DFT results

SrAu2Zn2 in I4/mmm, Cd substituting for Zn, 25% Cd by r²SCAN => density of states within about 0.4 eV of the Fermi energy 0.388 states/eV per atom
Pb2S2SeSn in P1 by HSE => theoretical width of the largest electronic gap close to E_F 0.263 eV, theoretical HOMO-LUMO gap 0.263 eV
Ir6NiRu in P4/mmm, neutral Ir-on-Ni antisite, 32-atom cell, from the pure elements by GGA-PBEsol => E_f -0.20 eV
S8TiZr3, 2D slab by rev-vdW-DF2 => electron affinity (EA) 5.74 eV
CaO8Sn2Sr3 in Amm2 by r²SCAN => electron band mass 0.37 m0
Cd2MgS2Se in Imm2, (100) surface, 8.3 Å film by HSE => ionization potential 6.71 eV
zinc-blende AsIn, Hf-for-In substitution, 1 in 27 by LDA (remark: doubtful: it includes the strain energy of another functional's geometry) => substitutional energy 0.32 eV
InSe6TlZn3 in R3 by GGA-PBEsol => crystal density 5.942 g/cm3, average nearest-neighbor distance 2.472 angstrom, a-axis length 6.940 angstrom, c-axis lattice parameter 19.88 angstrom, average distance from In to its 4 nearest neighbors 2.598 angstrom, average distance from Tl to its 4 nearest neighbors 2.661 angstrom
PtS10Sn2Zr2 in P-3m1, Sc-for-Zr substitution, 1 in 6 by optB88-vdW (remark: doubtful: it includes the strain energy of another functional's geometry) => substitutional energy 0.29 eV
CoTi2Zn in P4/mmm, (110) surface, 8.5 Å film by SOGGA => density of states within about 0.2 eV of the Fermi energy 1.036 states/eV per atom, spin polarization P close to the Fermi level 19.93 %, maximum spin magnetic moment on a single atom 0.897 Bohr magnetons
Ge15Sn in Cm, neutral Li interstitial, 48-atom cell by r²SCAN => theoretical HOMO-LUMO gap 0.000 eV
AgAl2Au2CuIn2Te8 in C2 by r²SCAN+D3(BJ) => hole effective mass (harmonic mean over directions) 0.145 m0, mixing enthalpy with respect to I-4 CuAuInAlTe4 and I-4 AgAuInAlTe4 2.551 meV/atom
O8PSr3V in R3m by PET-OMAD-S (machine-learned potential) => K_0 88 GPa
Ba2Fe3O8Y in P4/mmm, Br-for-O substitution (site 1 of 3), 6.25% Br by HSE (remark: not the ground state) => total magnetic moment per cell 29 Bohr magnetons, maximum spin magnetic moment on a single atom 3.982 Bohr magnetons
In2PSb in Amm2 by GGA-PBEsol => density of states within about 0.4 eV of the Fermi energy 0.404 states/eV per atom
Ta3NbGa2 in Amm2 by N12 => cell volume per atom 16.8 Å3/atom
Ca4N8TaZr3 in R-3m, O-for-N substitution (next to 3 Ca and 3 Zr), 1 in 16 by r²SCAN+D3(BJ) => substitutional energy -2.58 eV
Ag2Bi2Cs3Rb in Pm, K-for-Cs substitution (site 1 of 3), 16.7% K by mBEEF => theoretical width of the largest electronic gap close to E_F 1.128 eV, theoretical HOMO-LUMO gap 1.128 eV
AlCo3Nb2 in P63/mmc by LDA (remark: doubtful: it includes the strain energy of another functional's geometry) => formation energy -0.37 eV per atom
C3NTi3Zr in R3m by r²SCAN => a-axis length 3.127 angstrom, c-axis lattice parameter 30.40 angstrom
CrKS2 in P-3m1 by LDA => maximum spin magnetic moment on a single atom 2.938 Bohr magnetons [measured: CrKS2 (R-3m): ordered moment 3.04 μB (powder, for Cr, neutron diffraction)]
Mn2Ti7 in C2/m, (001) surface, 17.9 Å film by HSE => theoretical bandgap energy 0.00 eV
NaHCN2 in Pbcm, neutral O interstitial, 40-atom cell, from the pure elements by LDA (remark: doubtful: it includes the strain energy of another functional's geometry) => E_f -0.94 eV
Ga2GeIr4SiSr4 in I4mm by vdW-DF-cx => formation energy -0.64 eV per atom
AlPtTa in F-43m by r²SCAN (remark: doubtful) => hole effective mass (harmonic mean over directions) 0.254 m0
Al3CoCu2 in P3m1, (11-20) surface, 5.4 Å film by HSE => vacuum work function 4.20 eV
Sc2Al in P63/mmc, In substituting for Al, 25% In by r²SCAN => density of states within about 0.4 eV of the Fermi energy 1.042 states/eV per atom
Ni2SnTi in Fm-3m, (110) surface, 4.3 Å film by HSE12s+SOC => density of states within about 0.2 eV of the Fermi energy 0.667 states/eV per atom
Mg15Si in P-6m2, neutral Mg vacancy (site 3 of 5), 48-atom cell, Si-rich by PET-OMAD-S (machine-learned potential) => E_f 0.80 eV
CaP2O4H4 in C2/c, Cl substituting for O (2-fold site), 1 in 16 by DD-RSH-CAM (remark: doubtful) => theoretical width of the largest electronic gap close to E_F 5.009 eV
GaGe2Y2 in C2/m by HSE => density of states within about 0.4 eV of the Fermi energy 0.382 states/eV per atom
TiSnS3Se, neutral S vacancy (site 2 of 3) in a sheet, 36-atom cell, from the pure elements by HSE (remark: doubtful: it includes the strain energy of another functional's geometry) => E_f 0.45 eV